{"formula": "LuAsO4", "sg": "I4_1/amd", "case": "temperature: 300", "xc": "Boltzmann equation in PET-MAD, on a structure that the potential relaxed and DFT didn't", "direction-averaged lattice thermal conductivity at 300 K from the phonon BTE with a machine-learning interatomic potential [W m-1 K-1]": 9.48, "MLIP-BTE lattice thermal conductivity κL in the best-conducting direction at 300 K [W m-1 K-1]": 12.11, "LTC in the most thermally resistive direction at 300 K from the phonon Boltzmann equation with MLIP force constants [W m-1 K-1]": 8.17, "ratio of κL along the most conductive direction to that along the least conductive at 300 K (Boltzmann transport, ML interatomic potential)": 1.48, "directionally averaged lattice thermal conductivity κL of the isotopically pure crystal at 300 K from the phonon BTE with an ML potential [W m-1 K-1]": 9.50, "MLIP-BTE average phonon linewidth normalized by frequency at 300 K [%]": 1.44}
{"formula": "Li2Ni19Si6O32", "sg": "R3m", "xc": "r2SCAN meta-GGA", "E_form [eV per atom]": -1.8}
{"formula": "rutile ZnF2", "sg": "P42/mnm", "xc": "r2SCAN meta-GGA", "elastic shear modulus [GPa]": 38, "elastic modulus (E) [GPa]": 102, "measured": "shear modulus = 39.33 GPa (rutile, 298 K, Hill average of single-crystal constants, ultrasonic pulse)"}
{"formula": "Zn2NiO4", "sg": "P4_122", "xc": "r2SCAN+U", "elastic shear modulus [GPa]": 71, "elastic modulus (E) [GPa]": 188}
{"formula": "Rh3InBi2", "sg": "P6_3/mcm", "xc": "DFT (PBEsol)", "square-wire resistivity ρ (w = 8 nm, T = 300 K, SOC included) [μΩ-cm]": 13.4}
{"formula": "KTaSe2", "sg": "P63/mmc", "xc": "r2SCAN+rVV10", "E_form [eV per atom]": -1.1}
{"formula": "MnCo3", "sg": "R-3m", "xc": "r2SCAN meta-GGA", "maximum local magnetic moment [μB]": 3.37, "saturation magnetic polarisation Js [T]": 2.29, "abs(P(EF)) [%]": 47, "energy of the lowest non-ferromagnetic order relative to the ferromagnetic state [meV per magnetic atom]": 239, "measured": "Co0.75Mn0.25 (alloy, Fm-3m): ordered moment = 0.6 μB (for Co, average moment), saturation moment per atom = 0.5 μB (magnetisation)"}
{"formula": "Sc2GeSb", "sg": "Cmcm", "xc": "r2SCAN meta-GGA", "crystallographic density Dx [g/cm^3]": 5.30, "signed distance to the hull of all other phases (positive above) [meV/atom]": 63, "cohesion energy [eV per atom]": 4.56, "density of states at the Fermi level [per eV per atom]": 0.33}
{"formula": "InSn4Sb7", "sg": "P2_1/m", "xc": "r2SCAN+rVV10, from the optical spectrum", "plasma frequency of the conduction electrons [eV]": 4.21}
{"formula": "MgTe8", "sg": "C2", "xc": "r2SCAN+rVV10", "atomic volume [Å³ per atom]": 33}
{"formula": "Pt6Si5", "sg": "P2_1/m", "case": "(21-3)-oriented surface", "xc": "r2SCAN meta-GGA", "surface energy per unit area [J/m²]": 1.6}
{"formula": "La4Nd2O9", "sg": "C2/m", "xc": "r2SCAN meta-GGA", "E_form [eV per atom]": -3.6}
{"formula": "Hf4TeO11", "sg": "P-1", "xc": "HSE06 hybrid DFT", "atomic volume [Å³ per atom]": 15}
{"formula": "Fe2RuTe6", "sg": "P-31m", "case": "temperature: 300", "xc": "r2SCAN meta-GGA", "maximum directional lattice thermal conductivity at 300 K from the Boltzmann transport equation with r2SCAN [W m-1 K-1]": 11.86, "isotope-pure κph at T = 300 K, averaged over directions (BTE, r2SCAN) [W m-1 K-1]": 11.43, "fractional four-phonon contribution to the inverse lifetime of heat-carrying phonons at 300 K from Boltzmann transport theory at the r2SCAN level [%]": 4.7, "phonon mean free path at 50% cumulative lattice thermal conductivity at 300 K (BTE, r2SCAN) [nm]": 73.0, "κph,a (300 K, r2SCAN BTE) [W m-1 K-1]": 10.04, "b-axis κl at T = 300 K obtained by solving the BTE with the r²SCAN functional [W m-1 K-1]": 10.04}
{"formula": "CuSeO3", "sg": "Pnma", "case": "temperature: 300", "xc": "Boltzmann equation in the hybrid HSE06", "mean fractional phonon linewidth ⟨Γ/ω⟩ at T = 300 K from HSE06 [%]": 4.8, "proportion of lattice thermal conductivity due to interband phonon tunnelling at 300 K (Boltzmann transport, HSE06) [%]": 11.04}
{"formula": "Zr5Ti4", "sg": "P6/mmm", "xc": "r2SCAN meta-GGA", "atomic volume [Å³ per atom]": 21}
{"formula": "Ga6As4O15", "sg": "P-1", "xc": "r2SCAN meta-GGA", "E_form [eV per atom]": -1.7}
{"formula": "Cs2TlCuVTe4", "sg": "Pna21", "xc": "Boltzmann equation in r2SCAN", "wave-like tunneling fraction of the lattice thermal conductivity at 300 K from the Boltzmann transport equation with r2SCAN [%]": 35.04, "mean phonon Γ/ω at 300 K (r2SCAN BTE) [%]": 4.90}
{"formula": "Ca2Zr3O8", "sg": "C2/m", "xc": "r2SCAN0", "theoretical minimum direct band gap [eV]": 6.72, "crystallographic density Dx [g/cm^3]": 4.35, "signed distance to the hull of all other phases (positive above) [meV/atom]": 64}
{"formula": "Cs4KNiO4", "sg": "Pbca", "xc": "r2SCAN+U", "remark": "the magnetic order is undecided", "total magnetic moment per atom [μ_B/atom]": 0.0}
{"formula": "DyBO3", "sg": "C2/c", "xc": "HSE06 hybrid DFT", "remark": "4f levels left out", "theoretical minimum direct band gap [eV]": 7.27}
{"formula": "antifluorite Be2B", "case": "(111)-oriented surface", "xc": "r2SCAN meta-GGA", "work function Φ [eV]": 4.1}
{"formula": "Pd3S", "sg": "Cmcm", "case": "(201) surface", "xc": "DFT (PBEsol)", "remark": "perhaps lowered by a distortion", "surface energy per unit area [J/m²]": 1.3}
{"formula": "Y2Mn3Fe", "sg": "R-3m", "case": "wavelength: 633, thickness: 10", "xc": "r2SCAN, for the best-conducting or the mean polarisation", "remark": "above a zero of ε1 at 0.30 eV that is too damped to count", "lowest plasmon energy (best-conducting or mean polarization) [eV]": 6.82}